compound, space group, system, theory, remark, result, experiment
trigonal NiPdCs₂H₆, No. 164, -, TPSS, -, calculated band gap 0.29 eV, -
orthorhombic Ge₃Se₂S, No. 38, ε_biax = +1.6% in the (001) plane, r²SCAN-L, -, density of states within about 0.2 eV of the Fermi level 0.062 states/eV per atom, -
Sr4PBiS, I4mm, at 1 GPa, DFT-HSE06, -, change in volume -2.665 %, -
monoclinic Al₂Cu₄Y₃, No. 12, -, DFT-HSE06, -, volume 19.5 Å³ per atom, -
orthorhombic Sn₃Sr₄Si, No. 25, +1.5% strain applied along the [001] axis, DFT (LDA), -, volume 31.2 Å³ per atom, -
trigonal Zn₂MgO₃, No. 156, "+2.4% strain along [112̄0], no Poisson relaxation", DFT-PBEsol, -, "energy relative to the unstrained cell 4.163 meV/atom; uniaxial stress, positive in tension 4.649 GPa", -
hexagonal xenon, No. 194, 1.5 GPa, rVV10, -, elastic constant C33 27.66 GPa; elastic constant C44 5.43 GPa; Poisson's ratio (Hill average) 0.311, -
Mn3FePd4, P4/mmm, -, rVV10, not the ground state, net magnetic moment 2.05 μB per atom, -
MnCr3Ga4, P4/mmm, -, DFT-PBEsol, -, bulk modulus 143 GPa, -
trigonal V₆N, No. 162, at the lattice parameters of Mn₆N, DFT-HSE06, -, calculated band gap 0.00 eV, -
monoclinic AlGaInScAs₄, No. 6, 1 GPa, DFT-PBEsol, -, mean electron effective mass 0.09 electron masses, -
SrCuCrS3, P21/m, spins up-up-down-down, DFT-r2SCAN, -, largest spin moment on one atom 2.717 μB; energy relative to the parallel start 38.66 meV per Cr atom, -
rhombohedral ScCdPS, No. 160, -, DFT-PBEsol, -, elastic Debye temperature 206.7 K, -
Au2ZnSnS4, I-42m, -, DFT-PBEsol, -, volume 22.2 Å³ per atom, -
tetragonal NpS₂, No. 129, -, WC, -, density of states within about 0.2 eV of the Fermi level 1.849 states/eV per atom; spin polarisation near the Fermi level 84.38 %; largest spin moment on one atom 3.402 μB, -
cubic ZnCuIrRu, No. 216, -, v2-sregTM, -, mean Fermi velocity 2.232 10⁵ m/s, -
BaAg2SiS3Se, Cmm2, -, DFT-r2SCAN, -, mean electron effective mass 0.24 electron masses, -
triclinic Sn₃In₃Pd₄, No. 2, -, DFT-HSE06, doubtful: it includes the strain energy of another functional's geometry, energy relative to the P2/c order 2.293 meV/atom, -
Ti2Co5NiAl4, I4/mmm, -, DFT-PBEsol, -, density of states within about 0.4 eV of the Fermi level 0.682 states/eV per atom; shear modulus (Hill average) 75.27 GPa; Young's modulus (Hill average) 199.5 GPa; elastic constant C11 332.8 GPa; elastic constant C12 81.89 GPa; elastic constant C13 153.4 GPa, -
TiMnV4Mo2, Pmmn, "-2.4% biaxial strain in the (001) plane, other dimensions held", SevenNet-l3i5 (machine-learned potential), -, "energy relative to the unstrained cell 22.03 meV/atom; mean in-plane stress, positive in tension -11.06 GPa", -
C4Se6, P21/c, -, r²SCAN+D3(BJ), -, calculated band gap 1.35 eV, -
monoclinic InBi₂S₄I, No. 12, -, DFT-r2SCAN, -, volume 27.7 Å³ per atom, -
cubic SnMg₂Se₄, No. 227, -, DFT-PBEsol, -, volume 24.6 Å³ per atom, -
monoclinic iridium monosilicide, No. 14, ε_biax = +2.4% in the (001) plane, DFT-PBEsol, -, volume 13.9 Å³ per atom, unstrained IrSi (Pnma): volume = 13.99 Å³/atom (diffraction)
rhombohedral In₆AlAs₆Bi, No. 160, -, DFT-HSE06, doubtful: it includes the strain energy of another functional's geometry, formation energy -0.31 eV per atom, -
trigonal Co₆CAs₂, No. 162, 10 GPa, DFT-PBEsol, -, net magnetic moment 0.39 μB per atom, -
tetragonal Pt₂BaSb₂, No. 139, -, DFT-HSE06, -, density of states within about 0.2 eV of the Fermi level 0.333 states/eV per atom, -
rhombohedral Co₂La₂Ge, No. 166, -, DFT (LDA), -, formation energy -0.25 eV per atom, -
rhombohedral Ni₃PtSr₂, No. 166, -, DFT-HSE06, -, bulk modulus 90 GPa, -
La2CuP2O, C2/m, "-1.5% biaxial strain in the (001) plane, other dimensions held", DFT-PBEsol, -, calculated band gap 0.00 eV, -
tetragonal Hf₄CP, No. 109, -, MS0, -, volume 18.4 Å³ per atom, -
rhombohedral Cu₂Rh₃, No. 166, -, optPBE-vdW, -, formation energy 0.03 eV per atom, -